Simulation summary

| crystal | symmetry | case | method | result | experiment |
|---|---|---|---|---|---|
| hexagonal cesium magnesium chloride | P6₃/mmc | -1.2% equibiaxial strain in (0001) | revPBE | computed smallest direct gap 5.445 eV | unstrained CsMgCl3 (P63/mmc): band gap = 8.5 eV |
| tetragonal Ti₅RhAl₁₀ | P4mm | - | GGA-PBEsol | heat of formation -0.49 eV/atom | - |